First-principles data

cubic PrH$_2$ | rev-vdW-DF2 | V/N 14 Å³ per atom [experimental value: volume = 13.80 Å³/atom (diffraction)]